DFT results

ordered In0.5Ga0.5Sb (P3m1), neutral gallium self-interstitial, 36-atom cell, chemical potentials of the pure elements; SevenNet-0+D3(BJ) (machine-learned potential); formation enthalpy 1.0 eV
Zn3SO2(110) (Cmc21), 10.2 Å thick; rev-vdW-DF2; ionisation energy 6.5 eV
Mg2AsCl(11-20) (R3m), 8.7 Å thick; RPBE; computed VBM–CBM gap 1.0 eV
rocksalt CaS (Fm-3m); HSE06; computed minimum direct band gap 4.277 eV; vs expt.: smallest direct gap = 5.34 eV